PBE run on cesium rubidium chloride (CsRbCl₂) (P3̄m1, trigonal) finished: lowest zone-centre optic mode frequency (negative when imaginary) = 42.58 cm⁻¹
LDA run on Hf2ZrO6 (Immm) finished: calculated band gap = 3.4 eV
PBE run on orthorhombic Ta₃N₅, (001) in-plane biaxial strain of -1.6% finished: conduction-band effective mass = 0.38 m0
PBE run on CoZn (P6/mmm), spins alternating (0001) planes finished: DOS near EF (about ±0.4 eV) = 0.832 states/eV per atom, largest atomic spin magnetic moment = 1.391 μB, E − E(FM start) = 11.75 meV per Co atom
LDA run on 2H-SiC, (0001) in-plane biaxial strain of +0.75% finished: lowest zone-centre optic mode frequency (negative when imaginary) = 261.1 cm⁻¹
PBEsol run on alpha-cristobalite SiO2 (P41212), +1% uniaxial strain along [110] finished: conduction-band effective mass = 0.54 m0; vs lab value: SiO2 (amorphous): electron mass 0.5 m_e (film, tunnelling effective mass, thermally grown thin oxide, Fowler-Nordheim tunnelling)
PBE run on PbSnSeTe (P4/mmm, tetragonal), P = 4 GPa finished: cell volume per atom = 30 Å³ per atom
PBE0@PBE run on PbSeO₃, ultrathin sheet, -0.75% equibiaxial in-plane strain finished: calculated lowest direct bandgap = 5.807 eV
HSE06@PBE run on Ba2ZrSnO6 (Fm-3m), +2.4% shear strain between [001] and [110] finished: calculated band gap = 6.0 eV; vs lab value: unstrained BaZr0.5Sn0.5O3 (alloy, Pm-3m): band gap 4.2 eV (UV-vis diffuse reflectance at room temperature)
GFN1-xTB (tight binding) run on Ga₂Al₃P₂As₃ (R3m, rhombohedral) finished: VRH shear modulus G = 32.57 GPa, Hill Young's modulus EH = 83.77 GPa, C11 = 116.0 GPa, C12 = 43.60 GPa, C13 = 36.03 GPa, C33 = 124.3 GPa
PBEsol run on rubidium copper telluride (RbCu₄Te₃) (P4/mmm, tetragonal) finished: ΔEf = -0.2 eV/atom
PET-OMat-S (machine-learned potential) run on SrHfSb₂Te₂ (P4mm, tetragonal) finished: B0 = 45 GPa
PET-OMAD-S (machine-learned potential) run on MoN (P63/mmc), +2% biaxial strain in the (0001) plane finished: cell volume per atom = 10 Å³ per atom; vs lab value: unstrained MoN (P63mc): volume 10.01 Å³/atom (diffraction)
SevenNet-l3i5 (machine-learned potential) run on magnesium cadmium zinc selenide (MgCdZnSe₃) (P3m1, trigonal) finished: lowest zone-centre optic mode frequency (negative when imaginary) = 37.07 cm⁻¹
r2SCAN+rVV10 run on AlBP₂ (P3̄m1, trigonal) finished: DOS near EF (about ±0.2 eV) = 0.256 states/eV per atom
GW (G0W0@PBE) run on indium aluminum phosphide (InAlP₂) (P4̄m2, tetragonal), [110] axis strained uniaxially by +0.5% finished: calculated lowest direct bandgap = 2.270 eV; vs lab value: Al0.5In0.5P (alloy, F-43m): smallest direct gap 2.69 eV (film, 5 K)
r2SCAN run on In3Sb (Pmm2), -3.6% biaxial strain in the (100) plane, other dimensions held finished: calculated band gap = 0.0 eV
LDA run on rocksalt ScN finished: isotropic Poisson ratio (VRH) = 0.190, longitudinal acoustic velocity (polycrystalline average) = 10.00 km/s, polycrystalline shear wave velocity = 6.184 km/s, ΘD (elastic) = 916.5 K; vs lab value: Debye temperature 721 K
PBE+D2 run on indium sulfide (InS), ultrathin sheet, uniaxial strain εyy = +0.8%, y in-plane and ⊥ shortest lattice vector finished: E_vac − E_VBM = 6.3 eV
PBE+D3(BJ) run on SnSeTe (R3m, rhombohedral) (remark: without LO-TO splitting) finished: highest-frequency Γ mode without LO–TO splitting = 169 cm⁻¹
PBE run on BaCrO2 (P4/mmm) finished: cell volume per atom = 16 Å³ per atom
PBEsol run on lithium sodium copper selenide (LiNa₂CuSe₂) (P6̄m2, hexagonal), +1% biaxial strain parallel to (0001), zero out-of-plane strain finished: lowest zone-centre optic mode frequency (negative when imaginary) = 63.35 cm⁻¹
r2SCAN run on hafnium titanium vanadium nitride (HfTiVN₃) (I4mm, tetragonal), +2.4% biaxial strain parallel to (001), zero out-of-plane strain finished: DOS near EF (about ±0.2 eV) = 0.559 states/eV per atom, ΔE vs. the undeformed cell = 25.82 meV per atom, mean in-plane stress σ∥ (positive = tensile) = 15.77 GPa
PET-OMAD-S (machine-learned potential) run on titanium tungsten oxide (TiWO₅) (Amm2, orthorhombic), (010) in-plane biaxial strain of +1.2% finished: cell volume per atom = 13 Å³ per atom